Computed values

cubic Ir3W [Pm-3m, No. 221] / TM / D(E) averaged from about 0.2 eV below to about 0.2 eV above E_F: 0.692 states/eV per atom / ⟨v_F⟩: 4.588 10⁵ m/s
tetragonal aluminum nitride (AlN) [P42/mnm, No. 136], (110)-plane biaxial strain: +2%, cell clamped out of plane / TASK / calculated smallest valence-to-conduction band gap at the same k-point: 5.238 eV [measured: AlN (F-43m): smallest direct gap 5.93 eV (film, spectroscopic ellipsometry)]
tetragonal GaRbF4 [P4/mmm, No. 123] / DFT-r2SCAN (remark: doubtful) / hole effective mass (harmonic mean over directions): 1.504 m0
NbIrZn [P-6m2] / DFT (LDA) / D(E) averaged from about 0.2 eV below to about 0.2 eV above E_F: 0.653 states/eV per atom / ⟨v_F⟩: 4.527 10⁵ m/s
orthorhombic ordered Ta0.25Nb0.75 [Cmcm, No. 63], constrained to the TaW3 lattice / DFT-PBEsol / electron-phonon resistivity at 300 K: 14.5 μΩ-cm
monoclinic In2Cu2Te3S [C2, No. 5] / PET-OMat-S (machine-learned potential) / polycrystalline shear modulus in the Voigt-Reuss-Hill approximation: 19.49 GPa / Young's modulus (Voigt–Reuss–Hill average): 51.36 GPa / polycrystalline Poisson's ratio ν (Hill average): 0.318 / v_L (polycrystal): 3.606 km s⁻¹ / isotropic aggregate V_S: 1.864 km s⁻¹ / Debye temperature from elastic constants: 203.2 K
cubic magnesium peroxide (MgO2) [Pa-3, No. 205] / DFT-PBEsol / formation energy from the elements: -1.82 eV/atom [measured: formation enthalpy -148.9 kcal/mol, or -2.152 eV/atom (298 K)]
YAgO [P4/nmm] / DFT-PBEsol / formation energy from the elements: -2.07 eV/atom
Sn2HfO4 [P42/mbc] / DFT-PBEsol / atomic volume: 17.0 Å^3/atom
kotulskite (PdTe) [P63/mmc], +2.4% biaxial strain in the (10-10) plane, other dimensions held / DFT-r2SCAN / lowest optical phonon frequency at Γ (imaginary shown as negative): 58.60 cm-1 / EPC constant λ: 0.895 / electron MFP at 300 K: 3.714 nm [measured: unstrained PdTe (P63/mmc): electron–phonon coupling constant 0.7 (polycrystal, by McMillan's formula, McMillan formula from Tc and a Debye temperature of 200 K)]
LiZnBiF6 [P3] / DFT-r2SCAN / lowest optical phonon frequency at Γ (imaginary shown as negative): 74.32 cm-1 / direction-averaged optical dielectric constant: 2.897 / n_∞ (orientational average): 1.702 / linear birefringence (e-ray index minus o-ray index): 0.006
cubic SnAuNi2 [Fm-3m, No. 225] / BEEF-vdW / calculated E_gap: 0.00 eV